At the r²SCAN0 level, Gd-211 (BaGd2CuO5) shows a calculated min. direct gap of 5.21 eV.
At the HSE06+D3 level, monoclinic NaSmP2S6 in P21/c shows an a of 11.331 Å, a cell parameter along the b axis of 7.210 Å, a unit cell dimension c of 10.886 Å and an angle β between lattice vectors a and c of 111.50 °.
According to B3LYP, monoclinic K3SmAs2S8 in C2/c has a volume of 30.9 Å^3/atom. As measured, K3SmAs2S8 (C2/c) has a volume of 27.49 Å³/atom (220 K, diffraction).
At the DFT (PBEsol) level, orthorhombic Cr3C2 shows a ΔHf of -0.21 eV/atom. When it is measured, the formation enthalpy is -87.8 kJ/mol (orthorhombic, 298 K).